Simulation summary

| formula | space group | system | theory | volume [Å³/atom] | lab value |
|---|---|---|---|---|---|
| lanthanum zinc titanate | R-3 | (0001) plane strained biaxially by -1% | PBEsol | 12.0 | unstrained La2ZnTiO6 (P21/c): volume = 12.33 Å³/atom (diffraction) |
| CuAu-ordered AlGaAs2 | P-4m2 | +3% biaxial strain in the (110) plane | PBEsol | 23.5 | - |